AlO(OH) (Pmn21) was studied in GGA-PBEsol, where its isotropic shear modulus equals 147 GPa, its isotropic Young's modulus equals 346 GPa, its isotropic Poisson's ratio equals 0.175, its elastic constant C11 equals 412 GPa, its elastic constant C12 equals 76.3 GPa and its elastic constant C13 equals 94.0 GPa. Measurements on it find a shear modulus of 145.2 GPa (single crystal, Brillouin scattering).

chalcopyrite CGSe was studied in r²SCAN+D4, where its isotropic shear modulus equals 32.4 GPa, its isotropic Young's modulus equals 84.6 GPa, its isotropic Poisson's ratio equals 0.306, its elastic constant C11 equals 99.3 GPa, its elastic constant C12 equals 58.7 GPa and its elastic constant C13 equals 59.5 GPa.

B1 strontium monotelluride was studied in AM05, where its isotropic shear modulus equals 21.1 GPa, its isotropic Young's modulus equals 52.2 GPa, its isotropic Poisson's ratio equals 0.241, its elastic constant C11 equals 79.7 GPa, its elastic constant C12 equals 10.5 GPa and its elastic constant C13 equals 10.5 GPa.

B3 aluminium arsenide was studied in vdW-DF2, where its isotropic shear modulus equals 39.8 GPa, its isotropic Young's modulus equals 97.0 GPa, its isotropic Poisson's ratio equals 0.218, its elastic constant C11 equals 94.7 GPa, its elastic constant C12 equals 38.5 GPa and its elastic constant C13 equals 38.5 GPa. Experiment gives it a shear modulus of 42.4 GPa, a Young's modulus of 116 GPa, a Poisson's ratio of 0.3 (zincblende), a C11 of 119.3 GPa (zinc blende, 300 K) and a C12 of 57.2 GPa (zinc blende, 300 K).

211 MAX phase Nb₂AlC was studied in r²SCAN+D3, where its isotropic shear modulus equals 124 GPa, its isotropic Young's modulus equals 305 GPa, its isotropic Poisson's ratio equals 0.234, its elastic constant C11 equals 336 GPa, its elastic constant C12 equals 111 GPa and its elastic constant C13 equals 127 GPa. When it is measured, the shear modulus is 117 GPa, the Young's modulus is 286 GPa and the Poisson's ratio is 0.21.

barringerite (diiron phosphide) was studied in r²SCAN, where its isotropic shear modulus equals 117 GPa, its isotropic Young's modulus equals 299 GPa, its isotropic Poisson's ratio equals 0.279, its elastic constant C11 equals 386 GPa, its elastic constant C12 equals 157 GPa and its elastic constant C13 equals 153 GPa.

Within revPBE+D3, hcp zinc metal is found to have an isotropic shear modulus of 51.1 GPa, an isotropic Young's modulus of 129 GPa, an isotropic Poisson's ratio of 0.262, an elastic constant C11 of 204 GPa, an elastic constant C12 of 53.6 GPa and an elastic constant C13 of 67.6 GPa. In experiments on it, the shear modulus is 43.4 GPa (293 K), the Young's modulus is 108 GPa (hcp), the Poisson's ratio is 0.24 (polycrystalline average), the C11 is 161 GPa (hcp, single crystal, 298 K), the C12 is 36.4 GPa (single crystal, 300 K) and the C13 is 50.1 GPa (hcp, single crystal, 298 K).

cubic La1 P12 Ru4 (Im3̄, no. 204) was studied in r²SCAN, where its isotropic shear modulus equals 110 GPa, its isotropic Young's modulus equals 273 GPa, its isotropic Poisson's ratio equals 0.237, its elastic constant C11 equals 316 GPa, its elastic constant C12 equals 102 GPa and its elastic constant C13 equals 102 GPa.

Within revPBE, Be3Mn4Si3O12S (P-43n) is found to have an isotropic shear modulus of 44.7 GPa, an isotropic Young's modulus of 117 GPa, an isotropic Poisson's ratio of 0.313, an elastic constant C11 of 153 GPa, an elastic constant C12 of 80.8 GPa and an elastic constant C13 of 80.8 GPa.

Within AM05, Cr3C2 (Pnma) is found to have an isotropic shear modulus of 190 GPa, an isotropic Young's modulus of 482 GPa, an isotropic Poisson's ratio of 0.271, an elastic constant C11 of 541 GPa, an elastic constant C12 of 242 GPa and an elastic constant C13 of 247 GPa. Experiment gives it a shear modulus of 182 GPa (polycrystal, ultrasonic interferometry), a Young's modulus of 380 GPa (orthorhombic) and a Poisson's ratio of 0.28.

Within HSE06+D3, monoclinic B2 Hf1 O5 (P2₁/c, no. 14) is found to have an isotropic shear modulus of 154 GPa, an isotropic Young's modulus of 382 GPa, an isotropic Poisson's ratio of 0.244, an elastic constant C11 of 433 GPa, an elastic constant C12 of 152 GPa and an elastic constant C13 of 115 GPa.

spinel-type potassium mercuricyanide was studied in optB86b-vdW, where its isotropic shear modulus equals 2.08 GPa, its isotropic Young's modulus equals 6.00 GPa, its isotropic Poisson's ratio equals 0.444, its elastic constant C11 equals 21.9 GPa, its elastic constant C12 equals 15.7 GPa and its elastic constant C13 equals 15.7 GPa.

Within revPBE, α-titanium is found to have an isotropic shear modulus of 47.9 GPa, an isotropic Young's modulus of 125 GPa, an isotropic Poisson's ratio of 0.306, an elastic constant C11 of 172 GPa, an elastic constant C12 of 77.1 GPa and an elastic constant C13 of 71.0 GPa. When it is measured, the shear modulus is 44.8 GPa (99.0% Ti), the Young's modulus is 116 GPa (hcp), the Poisson's ratio is 0.32 (polycrystal, 295 K), the C11 is 162.4 GPa (α, hexagonal close-packed, single crystal, 298 K, adiabatic), the C12 is 92 GPa (hcp alpha, single crystal, ultrasonic) and the C13 is 69 GPa (hcp, single crystal, 298 K).

Within PBE0, filled skutterudite CeFe4P12 (Im-3) is found to have an isotropic shear modulus of 145 GPa, an isotropic Young's modulus of 335 GPa, an isotropic Poisson's ratio of 0.160, an elastic constant C11 of 372 GPa, an elastic constant C12 of 61.0 GPa and an elastic constant C13 of 61.0 GPa.

rock-salt CaTe (Fm-3m) was studied in GGA-PBE, where its isotropic shear modulus equals 23.6 GPa, its isotropic Young's modulus equals 58.4 GPa, its isotropic Poisson's ratio equals 0.237, its elastic constant C11 equals 82.3 GPa, its elastic constant C12 equals 14.5 GPa and its elastic constant C13 equals 14.5 GPa.

Within revPBE+D3, rock-salt europium monotelluride is found to have an isotropic shear modulus of 26.4 GPa, an isotropic Young's modulus of 64.2 GPa, an isotropic Poisson's ratio of 0.216, an elastic constant C11 of 113 GPa, an elastic constant C12 of -0.2 GPa and an elastic constant C13 of -0.2 GPa. In the lab, it shows a C11 of 93.6 GPa (77.6 K) and a C12 of 6.7 GPa (single crystal, 77.6 K, ultrasonic velocities).

alpha-BIBO (C2, no. 5) was studied in optB86b-vdW, where its isotropic shear modulus equals 31.7 GPa, its isotropic Young's modulus equals 77.7 GPa, its isotropic Poisson's ratio equals 0.227, its elastic constant C11 equals 223 GPa, its elastic constant C12 equals 62.6 GPa and its elastic constant C13 equals 67.1 GPa.

Within vdW-DF-cx, hexagonal indium mononitride is found to have an isotropic shear modulus of 51.8 GPa, an isotropic Young's modulus of 138 GPa, an isotropic Poisson's ratio of 0.327, an elastic constant C11 of 209 GPa, an elastic constant C12 of 105 GPa and an elastic constant C13 of 87.4 GPa. In experiments on it, the C12 is 104 GPa (wurtzite, 300 K). In experiments on InN (P63mc), the C11 is 225 GPa (film, grazing-incidence inelastic x-ray scattering) and the C13 is 108 GPa (film, grazing-incidence inelastic x-ray scattering).

Within GGA-PBEsol, YIG (yttrium iron garnet) is found to have an isotropic shear modulus of 68.6 GPa, an isotropic Young's modulus of 180 GPa, an isotropic Poisson's ratio of 0.312, an elastic constant C11 of 252 GPa, an elastic constant C12 of 114 GPa and an elastic constant C13 of 114 GPa. In the lab, it shows a shear modulus of 77.4 GPa (garnet, 298 K, Hill average of single-crystal stiffnesses), a Young's modulus of 200.6 GPa (garnet, 298 K, Hill average of single-crystal stiffnesses), a Poisson's ratio of 0.29, a C11 of 269 GPa (single crystal) and a C12 of 110.6 GPa (garnet, 298 K).

YAB (YAl3(BO3)4) (R32) was studied in r²SCAN, where its isotropic shear modulus equals 92.6 GPa, its isotropic Young's modulus equals 242 GPa, its isotropic Poisson's ratio equals 0.305, its elastic constant C11 equals 420 GPa, its elastic constant C12 equals 211 GPa and its elastic constant C13 equals 99.3 GPa. In the lab, it shows a C11 of 404.7 GPa (295 K, ultrasonic pulse-echo), a C12 of 211.4 GPa (295 K, ultrasonic pulse-echo) and a C13 of 97.5 GPa (295 K, ultrasonic pulse-echo).

Within GGA-PBEsol, hexagonal hafnium diboride is found to have an isotropic shear modulus of 254 GPa, an isotropic Young's modulus of 577 GPa, an isotropic Poisson's ratio of 0.133, an elastic constant C11 of 622 GPa, an elastic constant C12 of 67.7 GPa and an elastic constant C13 of 130 GPa. As measured, it has a shear modulus of 228 GPa, a Young's modulus of 500 GPa (298 K) and a Poisson's ratio of 0.12 (298 K).

Within revPBE+D3, YNi2B2C (I4/mmm) is found to have an isotropic shear modulus of 80.0 GPa, an isotropic Young's modulus of 211 GPa, an isotropic Poisson's ratio of 0.320, an elastic constant C11 of 296 GPa, an elastic constant C12 of 151 GPa and an elastic constant C13 of 146 GPa. Experiment gives it a C11 of 284 GPa (single crystal, 300 K, ultrasonic time of flight), a C12 of 145 GPa (single crystal, 300 K, ultrasonic time of flight) and a C13 of 125 GPa (300 K, ultrasound).

tetragonal bismuth copper selenium oxide (P4/nmm, no. 129) was studied in r²SCANh, where its isotropic shear modulus equals 35.7 GPa, its isotropic Young's modulus equals 94.6 GPa, its isotropic Poisson's ratio equals 0.324, its elastic constant C11 equals 162 GPa, its elastic constant C12 equals 68.0 GPa and its elastic constant C13 equals 62.7 GPa. In the lab, BiCuOSe (P4/nmm) shows a Young's modulus of 76.5 GPa (tetragonal, ZrSiCuAs type) and a Poisson's ratio of 0.25 (298 K).

Within r²SCAN+D4, beta-cobalt monoaluminide is found to have an isotropic shear modulus of 141 GPa, an isotropic Young's modulus of 336 GPa, an isotropic Poisson's ratio of 0.193, an elastic constant C11 of 333 GPa, an elastic constant C12 of 108 GPa and an elastic constant C13 of 108 GPa. As measured, CoAl (Pm-3m) has a Young's modulus of 300 GPa (B2, 250 K).